crystal  space group  system  theory  remark  result  experiment
ZnHgCdTe3  Pmm2, orthorhombic  -  PBEsol0  -  calculated min. direct gap 1.629 eV  -
Ga3Al5As4P4  R3m  -  r²SCAN-L  -  calculated min. direct gap 1.453 eV  -
ordered PbGeS0.5Te1.5  R3m, rhombohedral  +3.6% equibiaxial strain in (0001)  HSE06  -  calculated min. direct gap 1.153 eV; strain energy 16.91 meV/atom; average in-plane normal stress (+ tensile, − compressive) 2.497 GPa  -
ordered Rb0.5K0.5O  C2/c, monoclinic  uniaxial [001] strain of +2.25%  PBEsol  -  calculated min. direct gap 2.322 eV  -
SnFBr  C2/m  at 8 GPa  LDA  -  calculated min. direct gap 1.615 eV  -
SnZnCs2Te4  I-42m, tetragonal  -  DD-r²SCANH  -  calculated min. direct gap 2.591 eV  -
Pt3MgO6  Cmmm, orthorhombic  -  MS2  -  calculated min. direct gap 0.378 eV  -
CdScCsCl6  P312, trigonal  -  LDA  -  calculated min. direct gap 3.579 eV  -
3R-MoSe2  -  uniaxial [11-20] strain of -2%  HSE06+D3  -  calculated min. direct gap 2.103 eV; strain energy 5.016 meV/atom; stress along the uniaxial loading direction (positive for tension) -3.982 GPa  unstrained MoSe2 (P63/mmc): smallest direct gap = 1.47 eV (single crystal, optical absorption)
ordered Hf0.5Zr0.5S1.5Se0.5  Pm, monoclinic  uniaxially strained by +2% along [001], zero transverse strain  DSH  -  calculated min. direct gap 1.956 eV  -
NiAs-type MgSe  -  +1% equibiaxial strain in (0001)  LDA  -  calculated min. direct gap 2.096 eV  unstrained MgSe (zinc blende, F-43m): band gap = 4.05 eV (300 K)
KBrF2  R-3m  -  r²SCAN  -  calculated min. direct gap 3.152 eV  -
Ga2STe2  I4_1md, tetragonal  keeping the In2STe2 lattice  HSE06  -  calculated min. direct gap 1.206 eV  -
B5N4P  I-4m2  -  SOGGA  doubtful: the gap is so narrow that the bands may be crossed or inverted  calculated min. direct gap 1.017 eV  -
TiGeO4  I-4m2, tetragonal  -  LDA+U  -  calculated min. direct gap 3.006 eV  -
β-Ti4Bi2O11  -  +2% biaxial (001) strain at constant perpendicular cell length  HSE06  -  calculated min. direct gap 3.956 eV; strain energy 10.74 meV/atom; average in-plane normal stress (+ tensile, − compressive) 6.742 GPa  -
InAgSiS4  I-4, tetragonal  keeping the AgInSiSe4 lattice  mBEEF  -  calculated min. direct gap 2.491 eV  -
NaLi2AsBr6  R-3  -  B1WC  -  calculated min. direct gap 4.157 eV  -
PtTiSSe3  P3m1, trigonal  keeping the ZrPtSSe3 lattice  HSE06+D3(BJ)  -  calculated min. direct gap 0.513 eV  -
TaCu3S2Te2  Cmm2, orthorhombic  -  DD-RSH-CAM  -  calculated min. direct gap 2.645 eV  -
CdSiBr6  R-3  -  evGW@r²SCAN  -  calculated min. direct gap 3.334 eV  -
ZnSiN2  P3m1, trigonal  uniaxial [11-20] strain of +1.5%  r²SCAN  -  calculated min. direct gap 1.085 eV  -
ZnIn2GeO6  R-3  -  LDA  -  calculated min. direct gap 1.368 eV  -
B3N2P  C222, orthorhombic  3 GPa  LC-ωPBE  -  calculated min. direct gap 7.490 eV  -
ordered Sc0.25In0.25Al0.5N  P2/m, monoclinic  -  PBEsol  -  calculated min. direct gap 1.875 eV  -
ordered In0.75Ga0.25Se  R3m, rhombohedral  -  HSE06+D3(BJ)  -  calculated min. direct gap 1.108 eV  -
NaIBr6  R-3, rhombohedral  -  r²SCAN0+SOC  -  calculated min. direct gap 3.173 eV  -
YBiO2I2  P4mm  +3% biaxial strain in the (001) plane, other dimensions held  HSE06+D3(BJ)  -  calculated min. direct gap 2.885 eV; strain energy 20.23 meV/atom; average in-plane normal stress (+ tensile, − compressive) 4.414 GPa  -
Sn2Pb3ZnTe6  C2/m, monoclinic  -  PBEsol0+SOC  -  calculated min. direct gap 0.796 eV  -
cristobalite-type BAsO4  I-4, tetragonal  +2.4% biaxial (110) strain at constant perpendicular cell length  HSE06  -  calculated min. direct gap 7.040 eV; strain energy 5.414 meV/atom; average in-plane normal stress (+ tensile, − compressive) 3.527 GPa  -
Al4As3Sb  Pmm2  at 6 GPa  HSE06  -  calculated min. direct gap 1.365 eV  -
ordered Cd0.25Zn0.75O  P-4m2, tetragonal  uniaxial [001] strain of -0.5%  optB86b-vdW  -  calculated min. direct gap 0.263 eV  Cd0.25Zn0.75O (alloy, P63mc): band gap = 2.46 eV (film, near-band-edge luminescence)